We ran DFT-PBE on YHg (Pm3̄m, #221) and found that its average DOS within approximately ±0.2 eV of the Fermi level is 1.058 states/eV per atom, its average band velocity magnitude at EF is 3.550 10⁵ m/s, its Voigt–Reuss–Hill shear modulus is 27.35 GPa, its VRH Young's modulus is 72.03 GPa, its single-crystal elastic constant C11 is 89.95 GPa and its single-crystal elastic constant C12 is 53.30 GPa.

When Zn₆CdCaS₈ (P4̄2m, #111) is calculated with PBE+D3(BJ), the ΔHf is -1.0 eV per atom.

We ran r2SCAN+D3(BJ) on Bi₂Y₂NCl (P3m1, #156) and found that its average DOS within approximately ±0.4 eV of the Fermi level is 0.514 states/eV per atom.

When BiSbTe3 (R3m) is calculated with PBE+D3(BJ), the lowest zone-center optical phonon frequency (negative if imaginary) is 46.65 cm-1.

We ran PBE+D3 on Li2Sn2C3 (R3m) (-0.8% biaxial strain in the (0001) plane) and found that its average DOS within approximately ±0.2 eV of the Fermi level is 0.312 states/eV per atom.

We ran DFT-PBEsol on TaNbCo6 (P-6m2) (+1.5% uniaxial strain along [11-20]) and found that its average DOS within approximately ±0.2 eV of the Fermi level is 0.997 states/eV per atom.

We ran r2SCAN+rVV10 on Li₃As (P6/mmm, #191) and found that its calculated Eg^dir is 1.598 eV.

We ran r2SCAN+D3(BJ) on H12CuSnN2O6 (P-1) (remark: doubtful) and found that its mh* (harmonic average over directions) is 2.643 m_e.

We ran DFT-PBE on TiPdGe (P-62m) (-3% uniaxial strain along [11-20]) and found that its calculated E_gap is 0.0 eV.

When InCu₃ (P3̄m1, #164) (at 2 GPa) is calculated with DFT (LDA), the average band velocity magnitude at EF is 8.587 10⁵ m/s.

When V₃TiO₈ (Cm, #8) is calculated with DFT-r2SCAN, the magnetic moment per atom is 0.2 μB per atom.

When stannite GaZn₂CuS₄ (+1.5% uniaxial strain along [001], other dimensions held) is calculated with DFT-PBEsol (remark: without LO-TO splitting), the highest-frequency Γ mode without LO–TO splitting is 343 cm-1.

We ran DFT (LDA) on ZrTi3Si4 (Pmmm) and found that its volume is 15 Å³/atom.

When MoSeTe (P3̄m1, #164) (+2% biaxial strain in the (0001) plane) is calculated with HSE06@PBE, the calculated E_gap is 0.7 eV.

When Si8CGe7 (C2) (+1.5% biaxial strain in the (001) plane, other dimensions held) is calculated with AM05, the mh* (harmonic average over directions) is 0.184 m_e.

We ran GFN1-xTB (tight binding) on face-centered cubic Pt and found that its single-crystal elastic constant C11 is 198.5 GPa, its single-crystal elastic constant C12 is 189.8 GPa and its single-crystal elastic constant C44 is -20.74 GPa. Experiment gives it a C11 of 348.7 GPa (single crystal, 300 K, inelastic X-ray scattering), a C12 of 250.7 GPa (fcc, 298 K) and a C44 of 76 GPa (fcc).